{"formula": "Ti₄SnSb", "sg": "P6̄m2, hexagonal", "xc": "r²SCAN", "largest atomic moment [μB]": 0.60, "magnetisation [T]": 0.11, "size of the spin polarisation at Fermi level [%]": 49, "lead of parallel spins over the best other order [meV per magnetic atom]": 10}
{"formula": "chalcopyrite BeSnAs₂", "sg": "I4̄2d, tetragonal", "case": "gap: HSE06, wavelength: 589, thickness: 500", "xc": "r²SCAN", "calculated Kane energy of the transition across the least direct gap [eV]": 0.00}
{"formula": "Sr17Cu18HgP18", "sg": "P-3m1", "xc": "HSE06", "density [g/cm³]": 5.03, "energy above competing phases [meV/atom]": 25}
{"formula": "TaNiP", "sg": "Pnma, orthorhombic", "xc": "r²SCAN", "energy of the cheapest swap of two unlike atoms [eV]": 2.77}
{"formula": "KSmS₂", "sg": "R3̄m, rhombohedral", "xc": "r2SCAN+rVV10", "bulk modulus [GPa]": 47}
{"formula": "D022 NbPd3", "sg": "I4/mmm", "xc": "PBEsol", "net magnetic moment [μB per atom]": 0.00}
{"formula": "Cu₈Sn₃WSe₄S₈", "sg": "Cm, monoclinic", "xc": "r²SCAN", "net magnetic moment [μB per atom]": 0.00}
{"formula": "MnCoP₂ (1 1 1)", "sg": "Pmc2₁, orthorhombic", "xc": "r²SCAN", "surface energy [J/m²]": 1.48}
{"formula": "LTT La₂CoO₄", "experimental value": "La2CoO4 (Cmce): volume = 13.50 Å³/atom (diffraction)", "xc": "r²SCAN", "volume [Å³ per atom]": 13.8}
{"formula": "Gd₃YO₆", "sg": "R3̄, rhombohedral", "xc": "r²SCAN", "shear modulus [GPa]": 59, "Young's modulus [GPa]": 155}
{"formula": "Ge₂Te₃", "sg": "P1, triclinic", "xc": "r²SCAN", "calculated band gap [eV]": 1.40}
{"formula": "TiMo₇S₁₆", "sg": "Cm, monoclinic", "xc": "r2SCAN+D4", "shear modulus [GPa]": 37, "Young's modulus [GPa]": 91}